First-principles data

[r²SCAN+rVV10] Al2MoSe4 [P63/mmc]: volume per atom = 22.2 Å³ per atom
[HSE] Te8O17F15 [#1]: total magnetic moment per atom = 0.00 Bohr magnetons per atom
[HSE] CuBS2 [#115]: computed band gap = 1.70 eV [experiment: CuBS2 (I-42d): optical gap = 3.61 eV (at an unstated temperature, by diffuse reflectance, on a powder)]
[r²SCAN] YSc2Ge [P42/n]: volume per atom = 23.9 Å³ per atom
[r²SCAN+rVV10] CrRb2Se2 [#71]: total magnetic moment per atom = 0.00 Bohr magnetons per atom
[r²SCAN+rVV10] GeBPO5 [#33]: formation energy from the elements = -2.18 eV atom⁻¹
[the learned potential PET-OMATPES, at its own relaxed structure and not DFT's] In2CrO3 [P21/c]: MLIP-relaxed volume = 13.75 Å³ per atom, MLIP formation energy (MLIP-relaxed structures) = -1.720 eV atom⁻¹, MLIP energy above competing phases (MLIP-relaxed structures) = 76 meV atom⁻¹
[r²SCAN] LiB2O2N [#119]: mass density = 3.10 g/cm^3, cohesive energy = 6.10 eV atom⁻¹
[r²SCAN] Co2Fe15Er2 [#166] (remark: 4f moments left out): total magnetic moment per atom = 2.21 Bohr magnetons per atom
[r²SCAN+U] copper monoxide [#180]: total magnetic moment per atom = 0.00 Bohr magnetons per atom
[HSE] AlGaZnAs2Se [#156]: computed band gap = 1.71 eV
[r²SCAN+rVV10] BaGa2BiAs [P21/m]: mass density = 6.40 g/cm^3, energy relative to competing phases = 87 meV atom⁻¹, cohesive energy = 3.37 eV atom⁻¹, total DOS at the Fermi energy = 0.01 per eV per atom
[r²SCAN] Mn22PdB6 [Fm-3m]: mass density = 6.97 g/cm^3, energy relative to competing phases = 58 meV atom⁻¹, cohesive energy = 4.04 eV atom⁻¹, total DOS at the Fermi energy = 0.39 per eV per atom
[r²SCAN] VAs [Cmcm]: mass density = 6.39 g/cm^3, energy relative to competing phases = -101 meV atom⁻¹, cohesive energy = 4.43 eV atom⁻¹, total DOS at the Fermi energy = 0.29 per eV per atom [experiment: VAs (Pnma): density = 6.28 g/cm³]
[r²SCAN] Fe5Pt [P-3m1]: bulk modulus B0 = 195 GPa
[the RPA on the spins' coupling (on r²SCAN+U's orbitals)] Mn2Li6ON2S [#7]: RPA energy difference ΔE = E(AFM) − E(FM) = -701 meV per magnetic atom